Calculated properties

Compound, Symmetry, System, Theory, V/N [Å³ per atom], lab value
tetragonal ZrOS, P4/nmm, -, PET-OMAD-S (machine-learned potential), 13, ZrOS (P213): volume = 15.40 Å³/atom (diffraction)
HfTiSi2O8, "I-4m2, no. 119", +2.4% (001) biaxial strain, PET-OMat-S (machine-learned potential), 11, -
SnSi7C8, P3m1, -1% uniaxial strain along [0001], PBE+D3, 11, -
Cd3Zn2S3Se2, "Cm, no. 8", +1.5% uniaxial strain parallel to [001], Stillinger-Weber (force field), 24, -